YPb3 (Pm-3m, No. 221)
functional: SCAN
remark: doubtful: the k-mesh, or the interpolation on it, may be too coarse
N(E) within ~0.2 eV of EF: 0.470 states/eV per atom
average Fermi velocity: 6.702 10⁵ m/s

GaB2N2Sb (Cm)
functional: optB88-vdW
N(E) within ~0.2 eV of EF: 0.305 states/eV per atom

HfTiRu2O8 (P2/m, No. 10), +2.4% [100] uniaxial strain, lateral dimensions fixed
functional: PBE
remark: doubtful: the average over energy may be far from the value at the Fermi level itself, and can even change the other way
N(E) within ~0.4 eV of EF: 0.670 states/eV per atom

WO3 (Cmcm, No. 63), ε_[100] = -3%, uniaxial
functional: revPBE
volume: 14.3 A^3/atom
experiment: unstrained WO3 (P21/c): volume = 13.24 Å³/atom (diffraction)

6H-SiC (P63mc), +0.5% uniaxial strain along [11-20]
functional: HSE06@PBE
calculated band-gap energy: 2.88 eV
experiment: unstrained SiC (6H, P63mc): band gap = 2.86 eV (300 K)

MgZnO2 (Imma)
functional: rigid-ion Morse (force field)
E − E(R-3m ordering): 1.158 meV/atom

ordered Ge0.5Si0.5O2 (Cmmm, No. 65), (001) in-plane biaxial strain of +1%
functional: rigid-ion Morse (force field)
volume: 9.0 A^3/atom

Ni3Ag3Sn2 (P-4m2, No. 115)
functional: PET-OMat-S (machine-learned potential)
volume: 15.9 A^3/atom

PdNiGe2 (P2_1/m, No. 11), (001) in-plane biaxial strain of +2%
functional: PBEsol
N(E) within ~0.2 eV of EF: 0.302 states/eV per atom
strain energy: 6.323 meV/atom
average in-plane normal stress (+ tensile, − compressive): 3.490 GPa

InAl2P2As (I-4m2, No. 119)
functional: PBEsol
theoretical density: 3.709 g/cm³
average nearest-neighbor distance ⟨dNN⟩: 2.422 Å
length of lattice vector a: 4.009 Å
c-axis length: 17.03 Å
average Al-site bond length (4 nearest neighbors): 2.422 Å

Ge4SSeTe2, sheet, +3.2% biaxial strain in its plane
functional: rev-vdW-DF2
ionization energy: 4.89 eV

Mg2SnGeO6 (R3, No. 146), external pressure of 4 GPa
functional: revPBE+D3(BJ)
volume: 10.5 A^3/atom

fluorite TbO2 (Fm-3m)
functional: PBE
theoretical density: 8.341 g/cm³
average nearest-neighbor distance ⟨dNN⟩: 2.311 Å
length of lattice vector a: 5.337 Å
average Tb-site bond length (8 nearest neighbors): 2.311 Å
experiment: a = 5.21 Å (CaF2 type (C1))

Cs2RbNiF5 (P4/mbm, No. 127)
functional: PBE+U
length of lattice vector a: 7.859 Å
c-axis length: 6.747 Å

hexagonal GaP
functional: GW (G0W0 from PBE)
calculated band-gap energy: 2.15 eV
experiment: GaP (P63mc): band gap = 2.19 eV (nanostructure, film, 10 K, photoluminescence excitation)

NbP (P63/mmc)
functional: LAK
N(E) within ~0.2 eV of EF: 0.691 states/eV per atom

ZnSnPAs (I212121)
functional: r2SCAN
conduction-band effective mass: 0.06 m_e

Sn3PO4F3 (R3)
functional: HSE06@PBE
calculated band-gap energy: 4.82 eV
experiment: band gap = 4.31 eV (powder, 295 K, diffuse reflectance)

La4TlNiO8 (Cmmm, No. 65)
functional: PBE+U
calculated E_CBM − E_VBM over the mesh k-points only (may exceed the true Eg, taken as 0 if below 0.1 eV): 0.00 eV

Cd2MnSn2 (Imma)
functional: PBE
volume: 23.9 A^3/atom

RbAu3S2 (C2/m, No. 12), ε_[010] = -0.75%, uniaxial
functional: PBE
calculated band-gap energy: 1.42 eV

ScIn2GaN4 (Cm, No. 8), (001) in-plane biaxial strain of -0.5%
functional: PBEsol
volume: 14.0 A^3/atom

SnPt2SSe5, two-dimensional crystal, +1% in-plane uniaxial strain perpendicular to the shortest lattice vector, other dimensions fixed
functional: PBEsol
remark: doubtful
ionization energy: 5.59 eV

Tb2Co3Ga9 (Cmcm, No. 63)
functional: PBE
ΔEf: -0.48 eV per atom

ZrSSe, two-dimensional crystal
functional: PBE
average nearest-neighbor distance ⟨dNN⟩: 2.615 Å
thickness excluding van der Waals radii: 3.027 Å
length of lattice vector a: 3.740 Å
average Zr-site bond length (6 nearest neighbors): 2.639 Å

CdZnHf4O10 (Amm2, No. 38)
functional: PBEsol
remark: doubtful
harmonic average of the effective mass of holes over crystal directions: 2.371 m_e

YInAlN3 (P4mm, No. 99), external pressure of 12 GPa
functional: HSE03
remark: doubtful: the step to a band edge, which was taken from another method's bands, may not hold here
calculated lowest direct bandgap: 0.874 eV

InAuP2 (P-4m2, No. 115)
functional: PBEsol+D3(BJ)
N(E) within ~0.2 eV of EF: 0.220 states/eV per atom
average Fermi velocity: 6.257 10⁵ m/s

MgZnW2O8 (P2, No. 3)
functional: PBE
volume: 11.4 A^3/atom

HfZrTi2O8 (Pm, No. 6), applied [100]–[010] shear of +3%
functional: PBE
calculated band-gap energy: 3.37 eV

NaBiSe2 (R-3m)
functional: PW91
volume: 27.9 A^3/atom

CsGa7 (R-3m, No. 166), ε_[0001] = +1%, uniaxial
functional: r2SCAN
volume: 23.2 A^3/atom
experiment: unstrained CsGa7 (R-3m): volume = 22.97 Å³/atom (diffraction)